Li2H6PtO6 (space group P-3), sheet, 2 layers; HSEsol; calculated lowest direct band-gap energy E_dir 4.759 eV
(11-20)-oriented ZnMgS2 surface (space group P3m1), 9.7 Å film; DFT (PBEsol); calculated lowest direct band-gap energy E_dir 2.876 eV
silver indium diselenide, (11-20)-cut slab, about 9 Å thick (on the ordered crystal's own axes); hybrid DFT (HSE06); calculated lowest direct band-gap energy E_dir 1.494 eV
(001)-oriented SnCaBa surface (space group Pnma), 4.8 Å film; HSE03; calculated lowest direct band-gap energy E_dir 0.680 eV
Si2CGe (space group Fmm2), (100) surface, 12.2 Å film; BEEF-vdW; calculated lowest direct band-gap energy E_dir 0.981 eV
Cd4ZnTe5 (space group Cm); DFT (r2SCAN); calculated lowest direct band-gap energy E_dir 1.225 eV; vs lab value: Cd0.8Zn0.2Te (alloy, F-43m): optical gap = 1.57 eV (300 K, transmission cut-on energy, optical transmission)
(001)-oriented Ca4O3F2 surface (space group C2/m), 14.3 Å film; r2SCAN+D4; calculated lowest direct band-gap energy E_dir 4.495 eV
Cs2SrSn2Se4 (space group C2/m); DFT (r2SCAN); calculated lowest direct band-gap energy E_dir 1.106 eV
Rb2NaRhBr6 (space group P-3m1), (10-10) surface, 12.7 Å film; HSE12s; calculated lowest direct band-gap energy E_dir 3.513 eV
(010)-oriented HgCuSI surface (space group Pna21), 8.3 Å film; DFT (r2SCAN); calculated lowest direct band-gap energy E_dir 1.274 eV
(11-20)-oriented ZnCd2MgSe4 surface (space group P3m1), 6.3 Å film; DFT (r2SCAN); calculated lowest direct band-gap energy E_dir 2.512 eV
(001)-oriented IrBaP surface (space group Cmce), 3.8 Å film; r2SCAN+SOC; calculated lowest direct band-gap energy E_dir 0.894 eV
(010)-oriented CdPb2S2Se surface (space group P1), 8.4 Å film; optB88-vdW; calculated lowest direct band-gap energy E_dir 1.206 eV
(010)-oriented AuLaS2 surface (space group C2/m), 9.2 Å film; HSE03; calculated lowest direct band-gap energy E_dir 2.532 eV
(010)-oriented Cd4S3Se surface (space group Pmn21), 14.4 Å film; DFT (r2SCAN); calculated lowest direct band-gap energy E_dir 1.642 eV
PbGeI4 (space group C2/m), sheet, 3 layers; DFT (r2SCAN); calculated lowest direct band-gap energy E_dir 2.515 eV
AlInPSb (space group Cc); hybrid DFT (HSE06); calculated lowest direct band-gap energy E_dir 1.707 eV; directionally averaged hole effective mass (harmonic mean) 0.196 m₀
BaO3 (space group Aea2); hybrid DFT (HSE06); calculated lowest direct band-gap energy E_dir 4.290 eV
(11-20)-oriented ZnAuLaAs2 surface (space group P3m1), 8.6 Å film; hybrid DFT (HSE06); calculated lowest direct band-gap energy E_dir 1.215 eV
(11-20)-oriented Al4GaAsSb4 surface (space group R3m), 6.4 Å film; HISS; calculated lowest direct band-gap energy E_dir 0.937 eV
(010)-oriented AgFrS surface (space group Cmcm), 13.7 Å film; DFT (r2SCAN); calculated lowest direct band-gap energy E_dir 1.747 eV
(001)-oriented GeSi3 surface (space group Pmmn), 16.4 Å film, hydrogen-capped; HSE12; calculated lowest direct band-gap energy E_dir 1.755 eV
In2AsSb (space group I-42d); hybrid DFT (HSE06); calculated lowest direct band-gap energy E_dir 0.246 eV; vs lab value: InAs0.50Sb0.50 (alloy, zinc blende, F-43m): band gap = 0.11 eV (film, 5 K, magneto-infrared transmission)
(100)-oriented Ga5P2Sb3 surface (space group Imm2), 8.3 Å film; r2SCAN-L; calculated lowest direct band-gap energy E_dir 1.063 eV; vs lab value: GaP0.40Sb0.60 (alloy, zinc blende, F-43m): band gap = 1.04 eV (film, 300 K, spectroscopic ellipsometry)